Calculated properties

* Ag2GeS3 (No. 36): HSE06 hybrid DFT theoretical least direct gap 1.86 eV, density 4.69 g/cm³; vs measured: smallest direct gap = 2.13 eV (powder, UV-vis diffuse reflectance), density = 4.828 g/cm³ (orthorhombic, calculated from lattice parameters, X-ray)
* SrZn2As2 (No. 164): r2SCAN meta-GGA formation energy -0.81 eV/atom
* CsCl-type BaS: r2SCAN+rVV10 net magnetic moment 0.00 μB/atom
* Ti2Cu (I4/mcm): DFT (PBE) formation energy -0.01 eV/atom; vs measured: Ti2Cu (I4/mmm): formation enthalpy = -24.6 kJ/mol (calorimetry)
* Sr2FeIrO6 (P4/mmm): r2SCAN meta-GGA density 7.16 g/cm³, energy above competing phases 40 meV/atom, cohesive energy 5.29 eV/atom, states at Fermi level 0.20 per eV per atom
* RbTl4F5 (I4/m): HSEsol theoretical least direct gap 3.61 eV, density 7.75 g/cm³, energy above competing phases 55 meV/atom
* RbNi3BiS2 (No. 166): r2SCAN+rVV10 (remark: the magnetic order is undecided) largest atomic moment 0.38 μB, magnetisation 0.09 T, size of the spin polarisation at Fermi level 27 %, lead of parallel spins over the best other order 0.0 meV per magnetic atom
* Ti2MnSi2 (P4/mbm): DFT (PBE) largest atomic moment 1.67 μB, magnetisation 0.22 T, size of the spin polarisation at Fermi level 18 %, lead of parallel spins over the best other order 13 meV per magnetic atom
* CdZn3S4 (No. 215): r2SCAN meta-GGA volume 20.9 Å³/atom
* RbMgRhI6 (No. 74), element: Rb: PET-MAD, harmonic (on a structure that the potential relaxed and DFT didn't) lowest optical phonon at Γ (negative if imaginary) by a learned potential -23 cm⁻¹, highest phonon at Γ without the LO shift by a learned potential 226 cm⁻¹, lowest phonon among the waves that double the cell (negative if imaginary) by a learned potential -26 cm⁻¹, most imaginary phonon (negative, or 0 if there is none) by a learned potential -26 cm⁻¹, top of the phonon spectrum by a learned potential 230 cm⁻¹
* LiTi2O4 spinel: r2SCAN meta-GGA (remark: the magnetic order is undecided) net magnetic moment 0.09 μB/atom
* TaIr3Ge4 (No. 6), spin-unpolarized: r2SCAN meta-GGA density 13.47 g/cm³, cohesive energy 5.88 eV/atom, states at Fermi level 0.492 per eV per atom